Computed values

Calculations on SnPbGe2 (tin lead germanide) in Pmc2_1 with PET-OMAD-S (machine-learned potential) (remark: without LO-TO splitting) yield a highest optical phonon frequency at Γ of 213 1/cm.
With PBEsol, we obtain for In5P4Sb in Imm2 a bulk modulus of 60 GPa.
Calculations on Y2GaC (yttrium gallium carbide) in R-3m with PET-OMat-S (machine-learned potential) (remark: without LO-TO splitting) yield a highest optical phonon frequency at Γ of 402 1/cm.
With HSE06, we obtain for TiWGeSi3 in P4mm a theoretical band gap of 0.0 eV.
With HSE06, we obtain for PbTiF6 (lead titanium fluoride) in Fm-3m (+3% strain along [001], no Poisson relaxation) a theoretical band gap of 5.6 eV.
With r2SCAN, we obtain for wurtzite GaSb in P63mc a volume per atom of 29 Å³/atom.
Calculations on In2GaAlN4 (indium gallium aluminum nitride) in P-42m ((001) in-plane biaxial strain of -3%, no out-of-plane cell relaxation) with PET-OMat-S (machine-learned potential) yield an E_strained − E_unstrained of 25.89 meV atom⁻¹ and a direction-averaged in-plane stress σ_ip (positive for tension) of -10.95 GPa.
Calculations on CaCd2Sb2 (calcium cadmium antimonide) in P-3m1 (under 2 GPa) with PBEsol yield a volume per atom of 27 Å³/atom. When CaCd2Sb2 (P-3m1) at ambient pressure is measured, the volume is 28.44 Å³/atom (diffraction).
Calculations on CrFe4Co in F-43m (on the lattice of CrFe4Pd) with r2SCAN+rVV10 yield an electronic DOS in a window of about ±0.2 eV centered on the Fermi energy of 1.240 states/eV per atom, a spin polarisation in the vicinity of the Fermi level of 46.33 % and a largest atomic spin magnetic moment of 3.037 Bohr magnetons.
With rVV10, we obtain for GeAsSe in Pnna ((001)-plane biaxial strain: -1.5%) a theoretical E_g (direct) of 1.224 eV.
With LDA, we obtain for ScBi2S4Br in C2/m (remark: doubtful: it includes the strain energy of another functional's geometry) a ΔH_f of -1.1 eV/atom.
Calculations on HInSe2 in R3m with rMGGAC yield an electron effective mass m* of 0.22 m_0.
Calculations on Ba2SrLa3N3O3 in Cm with r2SCAN+D3(BJ) (remark: doubtful) yield an electron effective mass m* of 0.72 m_0.
Calculations on Cs2SiCl4Br2 in I4/mmm with PET-MAD-S 1.6 (machine-learned potential) yield a lowest zone-centre optic mode frequency (negative when imaginary) of 49.40 1/cm.
Calculations on Hf4InGaN2 (hafnium indium gallium nitride) in P-6m2 with LDA yield an electronic DOS in a window of about ±0.2 eV centered on the Fermi energy of 0.297 states/eV per atom.
With r2SCAN, we obtain for Cr3Si in Fm-3m (+1.6% uniaxial strain along [001]) (remark: doubtful) a D_calc of 6.291 g/cm³, a mean nearest-neighbour distance of 2.508 angstrom, a minimum first-shell distance around Si of 2.508 angstrom, a distance from Si to its farthest first-shell neighbor of 2.508 angstrom and an average transverse strain of -0.405 %. Experiment gives unstrained Cr3Si (cubic, Pm-3n) a density of 6.45 g/cm³ (theoretical density).
With SCAN+rVV10, we obtain for gamma-P3N5 in Imm2 (-2% uniaxial strain along [100]) a volume per atom of 9 Å³/atom. As measured, unstrained P3N5 (Imm2) has a volume of 9.25 Å³/atom (diffraction).
With HISS, we obtain for B2Al2NAsP2 in C2 a m_h* (harmonic average over directions) of 0.349 m_0 and an alloy formation enthalpy from the C2 parent compounds B2Al2NP3 and B2Al2NAs3 of -19.50 meV atom⁻¹.
Calculations on InSe (indium selenide) in Pnnm with PBEsol (remark: doubtful: it relaxed to a cell whose proportions differ from the given one's by over 8%) yield a total (electronic + ionic) dielectric constant of 25. Experimentally, InSe (phase not stated) has a static permittivity of 10.6.
Calculations on Ta8Pd in I4/mmm with WC yield an electronic DOS in a window of about ±0.2 eV centered on the Fermi energy of 0.750 states/eV per atom.
With LDA, we obtain for Na2Ag2Br3I in P4/mmm (remark: doubtful: the gap is so narrow that the bands may be inverted) an electron effective mass m* of 0.20 m_0.
With AM05+U, we obtain for AgCuCdGeSe4 in I-4 (remark: doubtful: the gap is so narrow that the bands may be crossed or inverted) a theoretical band gap of 0.1 eV.
Calculations on magnesite (MgCO3) ((0001)-plane biaxial strain: +0.75%) with WC yield an electron effective mass m* of 1.19 m_0.
Calculations on the Mg-Y-Pd compound MgYPd2 in P4/mmm with PET-OMat-S (machine-learned potential) yield a lowest zone-centre optic mode frequency (negative when imaginary) of 92.15 1/cm.
Calculations on Ag2GeS3 in Cmc2_1 with HSE06 yield a theoretical E_g (direct) of 1.854 eV. Measurements on it find a smallest direct gap of 2.13 eV (powder, UV-vis diffuse reflectance).
Calculations on MgTlF3 (magnesium thallium fluoride) in Pm-3m (under 8 GPa) with AFQMC yield a bulk modulus of 115 GPa.
With GW (G0W0 from PBEsol), we obtain for InBN2 in P-4m2 (under 1.5 GPa) a theoretical band gap of 1.6 eV.
Calculations on TiRhP (titanium rhodium phosphide) in P-62m with PBEsol yield a bulk modulus of 225 GPa.
With PET-OMAD-S (machine-learned potential), we obtain for ZrHgS2 (zirconium mercury sulfide) in R-3m (remark: without LO-TO splitting) a highest optical phonon frequency at Γ of 339 1/cm.
With revM06, we obtain for Sc2S2Se in Immm a theoretical E_g (direct) of 4.280 eV.
With PBEsol, we obtain for Ca3Al2As4 (calcium aluminum arsenide) in C2/c ((010)-plane biaxial strain: +1.2%) an E_strained − E_unstrained of 2.282 meV atom⁻¹ and a direction-averaged in-plane stress σ_ip (positive for tension) of 1.250 GPa.
Calculations on CsNCO in R3m with PBEsol (remark: without LO-TO splitting) yield a highest optical phonon frequency at Γ of 2207 1/cm.